Computed values

A substitutional Cl impurity at the Se site (next to 1 In and 3 Zn) in Al1 In1 Se6 Zn3 (R3) (1 of 18 replaced) was studied in DFT-r2SCAN, where its lattice parameter along the a axis equals 6.929 Å, its unit cell dimension c equals 19.84 Å, its ⟨dNN⟩ (dopant site, 4-fold coordination) equals 2.718 Å and its volumetric strain based on volume per atom equals 0.785 %. A neutral Pt antisite on the Fe site (next to 5 Ni and 7 Pt) in Fe3 Ni4 Pd1 Pt4 (Pm) (24-site supercell, all Δμ = 0 relative to the elemental phases) was studied in DFT-PBEsol, where its formation energy E_f equals 0.5 eV. Within PET-MAD-S 1.6+D3(BJ) (machine-learned potential), a substitutional Sn impurity at the In site (next to 4 P) in ordered In₀.₆₂₅Ga₀.₃₇₅P₀.₇₅Sb₀.₂₅ (Fmm2) (1 of 10 replaced) is found to have a ΔE_sub of 0.9 eV. Within DFT-HSE06, the Bi1 La1 O3(0 1 0) surface (P2₁/c) (thickness t = 9.5 Å) is found to have a calculated Eg (direct) of 3.754 eV. Within DFT-HSE06, Ag1 Cu16 Li1 (C2/m) is found to have an atomic volume of 12 Å³/atom. Within DFT-PBEsol, the Bi6 La1 Y5(0 1 0) surface (C2/m) (thickness t = 13.4 Å) is found to have a γ_surf of 1.1 J m-2. As measured, K3CrO8 (I-42m) has a = 6.694, c = 7.574 Å (173 K, diffraction). Within DFT-r2SCAN, K3CrO8 (I-42m) is found to have a lattice parameter along the a axis of 6.695 Å and a unit cell dimension c of 7.551 Å. Within DFT-r2SCAN, the (110) surface of TiVO4 (Pmc21) (10.4 Å film) is found to have a maximum atom-resolved spin moment of 0.926 Bohr magnetons. Within DFT-r2SCAN, a sheet of VSnSSe3 (Pm) (1 layer) (remark: doubtful: it includes the strain energy of another functional's geometry) is found to have an E_form of -0.6 eV per atom. Within DFT (LDA), a substitutional Rh impurity at the Al site in Al1 Pt3 (Pm-3m) (1 of 8 replaced) is found to have an average DOS within approximately ±0.4 eV of the Fermi level of 0.800 states/eV per atom. The (11-20) surface of LaOH (R-3m) (4.0 Å film) was studied in DFT-HSE06, where its calculated Eg (direct) equals 4.401 eV. Within DFT-r2SCAN, a substitutional Sn impurity at the Sb site in double perovskite Ba₂ScSbO₆ (1 of 4 replaced) (remark: doubtful) is found to have a total magnetization of the cell of 0.330 Bohr magnetons and a maximum atom-resolved spin moment of 0.031 Bohr magnetons.